| Compound | Space group | experimental value | Theory | Remark | Volume [Å³/atom] |
|---|---|---|---|---|---|
| intermetallic MnPd₄Pt | C2/m | - | DFT-r2SCAN | not the ground state | 15 |
| intermetallic Ir₅Rh₄Co | P4/mmm | - | PET-OMat-S (machine-learned potential) | - | 14 |
| scheelite-type RbO₄I | - | volume 19.04 Å³/atom (diffraction) | DFT-HSE06 | - | 20 |
| intermetallic CaNbRh₂ | P4/mmm | - | MACE-MPA-0 (machine-learned potential) | - | 19 |
| LaPtSiGe | Amm2 | - | PET-OMat-S (machine-learned potential) | - | 21 |
| intermetallic Ga₂Mg₃Bi₃ | Fmmm | - | DFT-r2SCAN | - | 25 |
| intermetallic TaV₂ | P6₃/mmc | TaV2 (Fd-3m): volume 15.29 Å³/atom (diffraction) | DFT-r2SCAN | - | 15 |
| intermetallic ZrPtZn₂ | F4̄3m | - | DFT-r2SCAN | - | 16 |
| Mg3PtGa3Ge2 | P-62m | - | MACE-MPA-0 (machine-learned potential) | - | 18 |
| intermetallic Mg₃Zr₄ | I4/mmm | - | DFT-PBEsol | - | 22 |
| Na₂BaSrB₂O₆ | Cm | - | SevenNet-l3i5 (machine-learned potential) | - | 13 |
| Ca12Sn3SiO4 | Im-3m | - | MACE-MPA-0 (machine-learned potential) | - | 23 |
| Y₂PTe | R3̄m | - | DFT-r2SCAN | - | 26 |
| intermetallic TiMnRuAl | F4̄3m | - | DFT-PBEsol | - | 13 |
| KLi₇O₄ (potassium lithium oxide) | P4̄3m | - | DFT-HSE06 | - | 10 |
| Pt2Ag | I41/amd | - | DFT-PBEsol | - | 17 |
| Rh₄Ni₃PtGe₄ (rhodium nickel platinum germanide) | P4̄3m | - | DFT-r2SCAN | - | 15 |
| LaLuO₂Bi₂S₄ | Imma | - | r2SCAN+D3(BJ) | - | 22 |
| intermetallic Sr₂Pd₆CuAg₃ | P6̄m2 | - | MACE-MPA-0 (machine-learned potential) | - | 20 |
| Y5Ga3Ge | Cm | - | MACE-MPA-0 (machine-learned potential) | - | 25 |
| intermetallic Zr₆FeSn₂ | P6̄2m | - | DFT-PBEsol | - | 21 |
| Hf₅ZrS₃ (hafnium zirconium sulfide) | R3 | - | N12 | - | 19 |
| intermetallic TiNbMoCo | Imm2 | - | PET-OMat-S (machine-learned potential) | - | 15 |
| NiMoO₄ (nickel molybdate) | Cmcm | - | DFT-HSE06 | - | 13 |